Simulation summary

Compound; Space group; Case; experiment; Method; Volume [Å³ per atom]
In3Al3As2Sb4; Cm; +0.75% uniaxial strain along [001]; -; SevenNet-0 (machine-learned potential); 30.6
La2ScAlO6; No. 123; -; -; PET-OMat-S (machine-learned potential); 12.3
SrBaZr2O6; No. 123; -; -; DFT (PBE); 14.9
InGaAs2; No. 43; -; -; r2SCAN meta-GGA; 25.5
Ge6S5Se; No. 12; -; -; DFT (PBE); 20.4
tetragonal CaTiO3 perovskite; -; [110] axis strained uniaxially by -3%; unstrained CaTiO3 (I4/mcm): volume 11.76 Å³/atom (298 K, diffraction); r2SCAN meta-GGA; 11.0
Ta2O5; No. 65; [100] axis strained uniaxially by +4.5%; unstrained Ta2O5 (Pmmm): volume 12.73 Å³/atom (diffraction); SevenNet-0 (machine-learned potential); 14.5
V2AlC MAX phase; -; [0001] axis strained uniaxially by +3%; -; r2SCAN meta-GGA; 12.0
MnGa2O4; No. 227; [110] axis strained uniaxially by +3%; -; DFT (PBEsol); 10.8
PtPd2NiSi4; Pm; -; -; DFT (PBE); 14.6
Sr2ScTaO6; No. 25; -; -; DFT (PBEsol); 13.2
AgCuAl6; P4/mmm; -0.8% biaxial strain in the (001) plane; -; EAM (force field); 16.0